Crystal	Symmetry	System	experiment	Method	Remark	Volume [Å³/atom]
CaYb	No. 59	uniaxial [100] strain of -2.25%	-	PBEsol	-	38.5
ordered RuGe0.25Si0.75	No. 146	-	-	r2SCAN	-	13.4
HgZn3Se2Te2	No. 25	-1% isotropic strain within the (001) plane	-	Stillinger-Weber (force field)	-	26.6
Ge2Si	No. 225	-	-	PBE	-	20.1
Ru5Co	No. 187	-	-	LDA	-	12.7
Hf2CoNi3Si4	No. 21	uniaxial [100] strain of -2%	-	MACE-MPA-0 (machine-learned potential)	-	13.5
zinc-blende AlAs	F-43m	+2.25% biaxial strain in the (001) plane	unstrained AlAs (F-43m): volume 22.67 Å³/atom (diffraction)	PBEsol	-	23.4
ordered Ga0.6Al0.4Sb	No. 160	-	-	PET-OMat-S (machine-learned potential)	-	30.1
ordered In0.5Ga0.5Se	No. 160	-2.4% isotropic strain within the (0001) plane	-	PBEsol+D3(BJ)	-	24.2
stannite-type CZTSe	-	at a pressure of 2 GPa	Cu2ZnSnSe4 (I-42m) at ambient pressure: volume 22.93 Å³/atom (diffraction)	MACE-MPA-0 (machine-learned potential)	-	23.1
NaVO2	No. 12	-1% isotropic strain within the (001) plane	-	PBEsol	-	9.9
GeSiN2O	P1	P1 order with 62% unlike pairs	-	SevenNet-0 (machine-learned potential)	-	13.3
Ga3AsSb2	No. 119	-	-	PBEsol	-	26.5
Ruddlesden-Popper Sr2SnO4	I4/mmm	+1.2% biaxial strain in the (100) plane	-	rigid-ion Morse (force field)	-	15.3
HfZrTi2Si4	No. 6	-	-	vdW-DF	-	16.8
ordered Mg0.5Zn0.5Se	No. 186	ordering with P3m1 symmetry, 50% of pairs unlike	-	PBEsol	-	24.8
ordered GaSe0.5S0.5	No. 160	-	-	PET-OMAD-S+D3(BJ) (machine-learned potential)	-	21.4
Co3Pt2Cu3	No. 115	-	-	MACE-MPA-0 (machine-learned potential)	-	12.7
wurtzite gallium nitride	No. 186	-	volume 11.52 Å³/atom (diffraction)	PBE	-	11.7
InAlPBi	R3m	-4.5% biaxial strain in the (0001) plane	-	LDA	-	25.9
ZrMoN2	No. 187	+1% isotropic strain within the (0001) plane	-	PBEsol	-	11.0
NaLiTa2O6	No. 155	-	-	BLYP	-	11.9
rutile hafnium oxide	-	+2% isotropic strain within the (001) plane	unstrained HfO2 (P21/c): volume 11.53 Å³/atom (diffraction)	PBE	-	13.1
SrTl	Pm-3m	+2.4% biaxial strain in the (001) plane	unstrained SrTl (Pm-3m): volume 32.58 Å³/atom (diffraction)	r2SCAN	-	34.5
RbMg4ScAs4	No. 10	+3% isotropic strain within the (001) plane	-	PBEsol	-	24.3
Mg2CdZn3O6	No. 156	+2% isotropic strain within the (11-20) plane	-	PBEsol+D3	-	10.2
SrCaPt3O8	No. 160	-	-	LDA	-	13.3
GeSi5	No. 156	+0.75% isotropic strain within the (0001) plane	-	optB88-vdW	-	21.2
PbNi2O3	No. 65	-	-	PBEsol	doubtful	13.3
cobalt	No. 225	-	volume 11.13 Å³/atom (291 K, diffraction)	SevenNet-l3i5 (machine-learned potential)	-	10.9
NiAs-type PtSn	-	-	volume 19.91 Å³/atom (diffraction)	PET-MAD-S 1.6 (machine-learned potential)	-	20.3
ordered Ge0.75Si0.25	No. 156	+2.4% isotropic strain within the (0001) plane	-	PBEsol	-	23.0